First-principles data

Cu2HgGeSeS2Te (Cm) | r²SCAN | computed band gap Eg: 0.2 eV
Zr2PbC MAX phase | HSE06 | mean atomic volume: 18 Å³/atom
PbGe3Se2Te2 (Fmm2) | HSE06 | computed band gap Eg: 0.6 eV
Ba2BiPO6 (Fm-3m) | r²SCAN | E_f: -2.4 eV/atom
CH4N2O (P21212), at 1 GPa | rVV10 | c-axis lattice parameter: 4.685 Å | theoretical density: 1.632 g/cm3 | average nearest-neighbor distance: 1.084 Å | minimum first-shell distance around N: 1.020 Å | largest N–ligand distance in the first coordination shell: 1.020 Å
C26H16Se2 (P2/c) | r2SCAN+D3(BJ) | mean atomic volume: 11 Å³/atom
CaPb3Ge2O8 (C2) | HSE06 | computed band gap Eg: 4.0 eV
NiIn4 (I41/a) | PBEsol+DMFT | maximum long-time d-shell magnetic moment in the paramagnetic phase: 0.046 Bohr magnetons | largest instantaneous d-shell magnetic moment: 0.956 Bohr magnetons | mass enhancement m*/m: 1.079
Tl2Cu2ZrSe4 (C2/m), -0.5% biaxial strain in the (001) plane | PBEsol | E_strained − E_unstrained: 0.340 meV atom⁻¹ | mean in-plane stress σ∥ (positive = tensile): -0.424 GPa
MgZn2O3 (P3m1) | GW (G0W0@PBE) | computed smallest valence-to-conduction band gap at the same k-point: 2.634 eV [lab value: MgZn2O3 (alloy, P63mc): band gap 3.99 eV (film, optical transmission)]
C30H18 (C2/c), at 2 GPa | r2SCAN+D3(BJ) | computed band gap Eg: 1.1 eV
BaCa4Te3Se2 (Cm), -1.2% biaxial strain in the (010) plane | PET-OMat-S (machine-learned potential) | E_strained − E_unstrained: 2.243 meV atom⁻¹ | mean in-plane stress σ∥ (positive = tensile): -0.927 GPa
BaOsSbO6 (P312) | SevenNet-0 (machine-learned potential) | bulk modulus K: 85 GPa
C14N2H6SeS (P1), at 1.5 GPa | r2SCAN+D3(BJ) | largest Se–ligand distance in the first coordination shell: 1.902 Å | volume change: -9.030 %
Mn5CoIn6 (Immm) | SevenNet-0 (machine-learned potential) | arithmetic mean of the Voigt and Reuss shear moduli: 26.43 GPa | polycrystalline Young's modulus (Hill): 69.27 GPa | Poisson's ratio (Hill): 0.310 | polycrystalline longitudinal sound velocity: 3.637 km/s | shear sound speed (polycrystalline): 1.907 km/s | Debye temperature from elastic constants: 236.0 K
CaS2C2O6F6 (R-3), +2.4% biaxial strain in the (0001) plane | HSE06+D3(BJ) | computed band gap Eg: 8.5 eV